Computed values

Sr3Bi2O (Cmcm) by r2SCAN -> energy of formation -1.65 eV/atom
Ni4CuAuAl10 (C2) by r2SCAN -> energy of formation -0.30 eV/atom
Zr4Ti2NbN7 (R-3m) by MACE-MPA-0 (machine-learned potential) -> energy of formation -1.62 eV/atom
ordered Hf0.5Ti2.5ZrO (I4/mmm) by HSE06 (remark: doubtful: it includes the strain energy of another functional's geometry) -> energy of formation -1.06 eV/atom
TaNi2Al2Ge (I4/mmm) by BEEF-vdW -> energy of formation -0.38 eV/atom
Zr2Ta3Si4 (P21/c) by vdW-DF3-opt1 (remark: doubtful: it includes the strain energy of another functional's geometry) -> energy of formation -0.81 eV/atom
TiCuB (Cmcm) by HSE06 (remark: doubtful: it includes the strain energy of another functional's geometry) -> energy of formation -0.64 eV/atom
ScHfN2 (R-3m) by rMS-RPBEl (remark: doubtful: it includes the strain energy of another functional's geometry) -> energy of formation -1.78 eV/atom
Hf2ZrC3 (I4/mmm) by PBEsol -> energy of formation -0.98 eV/atom
ZrHf2SeS5 (Cm) by rev-vdW-DF2 -> energy of formation -1.66 eV/atom
TiPdSi (Pnma) by PET-OMAD-S+D3(BJ) (machine-learned potential) -> energy of formation -0.98 eV/atom
Pd2AuZn (Fm-3m) by HSE06 (remark: doubtful: it includes the strain energy of another functional's geometry) -> energy of formation -0.46 eV/atom
ordered Zn0.5Hg0.5Te0.125S0.125Se0.75 (Pm) by PBEsol -> energy of formation -0.38 eV/atom
Fe2Ni (Pnma) by r2SCAN -> energy of formation -0.02 eV/atom
K2Na2ThO4 (C2/m) by rMS-RPBEl (remark: doubtful: it includes the strain energy of another functional's geometry) -> energy of formation -1.99 eV/atom
Mg2Cd4Te3Se3 (P1) by r2SCAN -> energy of formation -0.85 eV/atom
Sr5Pt2Sn (I4/mcm) by SOGGA11 (remark: doubtful: it includes the strain energy of another functional's geometry) -> energy of formation -0.64 eV/atom
Rh3Sn (I4/mmm) by r2SCAN -> energy of formation -0.26 eV/atom
NbCo (Pnma) by PBEsol -> energy of formation -0.18 eV/atom
Ba2Lu2CuAgS6 (Amm2) by PBEsol -> energy of formation -1.70 eV/atom
Rb3CrH6 (Fm-3m) by SevenNet-0 (machine-learned potential) -> energy of formation -0.19 eV/atom
chalcopyrite CuInS2 by LDA -> energy of formation -0.63 eV/atom; vs experiment: formation enthalpy -221.7 kJ/mol
BeHg5Te6 (Cm) by SCAN (remark: doubtful: it includes the strain energy of another functional's geometry) -> energy of formation -0.19 eV/atom
ordered Sr0.5Ca0.5Y2O4 (F-43m) by MACE-MPA-0 (machine-learned potential) -> energy of formation -3.49 eV/atom